{"formula": "ordered Ba0.5Sr0.5O", "sg": "P4/mmm", "case": "(110) surface, film 5.4 angstroms in thickness", "xc": "GGA-PBE", "remark": "doubtful: it includes the strain energy of another functional's geometry", "surface energy [J/m2]": 0.28}
{"formula": "wurtzite cadmium telluride", "sg": "P6_3mc", "case": "Cl_Te, 1 in every 18 substituted", "xc": "GGA-PBE", "unit cell dimension a [Å]": 4.695, "c-axis length [Å]": 7.622, "average distance from the dopant site to its 4 nearest neighbors [Å]": 2.910, "volume change per atom [%]": 0.325}
{"formula": "CoPtAl2", "sg": "P2_1", "xc": "GGA-PBEsol", "cell volume per atom [Å³ per atom]": 13.2}
{"formula": "ordered PbTe0.5S0.5", "sg": "P4/mmm", "xc": "PET-OMAD-S (machine-learned potential)", "θD from elastic constants [K]": 181.1}
{"formula": "Na2CdPb", "sg": "F-43m", "case": "neutral Pb_Cd, 32-site supercell", "xc": "GGA-PBEsol", "average outward relaxation of the first-neighbor shell around the defect [Å]": 0.094, "maximum host-atom displacement Δr_max [Å]": 0.127}
{"formula": "graphite (carbon)", "sg": "P6_3/mmc", "case": "neutral H_i, 48-site supercell", "xc": "TPSS", "remark": "doubtful: the moment doesn't fit the electron count, so bands are partly filled on this k-mesh", "net spin magnetization integrated over the cell [μ_B]": 0.611, "maximum local spin moment [μ_B]": 0.069}
{"formula": "ZrTiNbN3", "sg": "Imm2", "case": "neutral Zr_Nb, relative to the pure elements, supercell of 30 atoms", "xc": "MACE-MPA-0 (machine-learned potential)", "E_f [eV]": -1.42}
{"formula": "W2MoSiGe5", "sg": "C2", "xc": "GGA-PBEsol", "ΔH_mix relative to W2MoSi6 (C222) and W2MoGe6 (C222) [meV atom⁻¹]": 17.82}
{"formula": "CdHg2Te3", "sg": "P3m1", "xc": "GGA-PBEsol", "heat of formation [eV/atom]": -0.22}
{"formula": "ordered W0.5Mo0.5", "sg": "Imma", "case": "(001) surface, film 4.5 angstroms in thickness", "xc": "r²SCAN", "remark": "doubtful", "N(E) within ~0.2 eV of EF [states/eV per atom]": 0.795}
{"formula": "TiGeSi", "sg": "C2/c", "case": "(001) surface, film 10.8 angstroms in thickness", "xc": "GGA-PBEsol", "N(E) within ~0.2 eV of EF [states/eV per atom]": 0.659}
{"formula": "wurtzite gallium phosphide", "sg": "P6_3mc", "xc": "HSE06@PBE", "calculated smallest valence-to-conduction band gap at the same k-point [eV]": 2.240, "measured": "GaP (P63mc): band gap 2.19 eV (nanostructure, film, 10 K, photoluminescence excitation)"}